Simulation summary

Li2NbBiO6 (R-3) / HSE06@PBE / computed minimum direct band gap: 3.278 eV
rhombohedral GaInSe3 (R3m), 2D sheet, 1L nanosheet / r2SCAN+rVV10 / computed minimum direct band gap: 0.836 eV
rhombohedral YKF4(11-20) slab (R-3m), 4.0 Å thick layer / LDA / computed minimum direct band gap: 6.757 eV
chalcopyrite MgSiN2 (I-42d) / GLLB-SC / computed minimum direct band gap: 6.625 eV [measured: MgSiN2 (Pna21): smallest direct gap 6.35 eV (film, optical transmittance)]
trigonal TiRbCsF6(11-20) slab (P3m1), 9.1 Å thick layer / HSE06 / computed minimum direct band gap: 6.530 eV
orthorhombic SnSiGe2(100) slab (Pmn21), H-terminated 8.2 Å slab / PBE / computed minimum direct band gap: 1.125 eV
monoclinic Sn4SSe7 (Pm), 2D sheet, 1L nanosheet / HSE06 / computed minimum direct band gap: 1.556 eV
monoclinic Ge2SiN4(010) slab (P21/m), 6.1 Å thick layer / HSE06@PBE / computed minimum direct band gap: 2.502 eV
rhombohedral Al2CS (R3m) / HSEsol / computed minimum direct band gap: 2.679 eV
monoclinic W2S3Se (C2/m), 2D sheet, 1L nanosheet / PBE0@PBE / computed minimum direct band gap: 3.067 eV
tetragonal SnZrSr2O6(100) slab (P4/mbm), 11.6 Å thick layer / HSE03 / computed minimum direct band gap: 3.510 eV
trigonal SnSi3(11-20) slab (P3m1), H-terminated 4.0 Å slab / PBE / computed minimum direct band gap: 3.104 eV
Al4PAsSb2 (Cm) / HSE06 / computed minimum direct band gap: 1.147 eV
rutile-type SiO2(100) slab, 8.5 Å thick layer / HSE06@PBE / computed minimum direct band gap: 6.513 eV [measured: bulk SiO2 (P42/mnm): optical gap 8.75 eV (single crystal, 290 K, optical absorption threshold)]
ScInN2 (P4/mmm), (110) surface, 6.8 Å film / PBE0 (remark: doubtful: the step to a band edge, which was taken from another method's bands, may not hold here) / computed minimum direct band gap: 2.139 eV
wurtzite MgS(10-10) slab, 10.5 Å thick layer / HSE06@PBE / computed minimum direct band gap: 4.297 eV
In2GaAl2As5 (R3m), (11-20) surface, 4.1 Å film / PBEsol / computed minimum direct band gap: 1.783 eV
CoNbO4 (C2/m) / HSE06 / computed minimum direct band gap: 3.325 eV
orthorhombic Cu2GeSe3(100) slab, 4.0 Å thick layer / PBE+D3 / computed minimum direct band gap: 0.547 eV [measured: bulk Cu2GeSe3 (Imm2): band gap 0.78 eV (direct)]
orthorhombic Zn5S4Se(100) slab (Imm2), 3.8 Å thick layer / PBE0@PBE / computed minimum direct band gap: 4.630 eV
alpha-Al2O3 / PBEsol / computed minimum direct band gap: 5.683 eV [measured: band gap 8.8 eV (α, 300 K)]
monoclinic W2SeTe3 (C2/m), 2D sheet, 2 ML / HSE06@PBE / computed minimum direct band gap: 1.532 eV
w-BN(11-20) slab, 7.6 Å thick layer / r²SCAN / computed minimum direct band gap: 4.846 eV [measured: BN (hexagonal (layered), P63/mmc): smallest direct gap 6.42 eV (film, 300 K, photocurrent excitation spectroscopy)]
LiF(110) slab, 9.9 Å thick layer / r²SCAN / computed minimum direct band gap: 6.946 eV [measured: bulk LiF (Fm-3m): band gap 14.4 eV]
trigonal Zn2MgTe3(11-20) slab (P3m1), 4.4 Å thick layer / HSE06@PBE / computed minimum direct band gap: 3.338 eV
orthorhombic ZnAs(001) slab, 11.5 Å thick layer / HSE06@PBE / computed minimum direct band gap: 1.382 eV
rhombohedral Al3GaAs4(11-20) slab (R3m), 10.0 Å thick layer / LDA / computed minimum direct band gap: 1.125 eV [measured: bulk Ga0.25Al0.75As (alloy, F-43m): smallest direct gap 2.42 eV (300 K, Schottky barrier photoresponse)]
zinc-blende BP(110) slab (F-43m), 9.6 Å thick layer / HSE06 / computed minimum direct band gap: 2.345 eV [measured: BP (F-43m): smallest direct gap 4.25 eV (film, photo- and electroreflectance)]
alpha-SnSe, 2D sheet, 3 ML / HSE06@PBE / computed minimum direct band gap: 1.408 eV [measured: bulk SnSe (Pnma): smallest direct gap 1.3 eV (bulk)]
orthorhombic Si3Ge2Sn(100) slab (Imm2), H-terminated 4.0 Å slab / LDA / computed minimum direct band gap: 1.503 eV
PtS2 (P-3m1), sheet, 5 layers / HSEsol / computed minimum direct band gap: 1.500 eV
HfSiO4 (I41/amd) / PBE / computed minimum direct band gap: 5.572 eV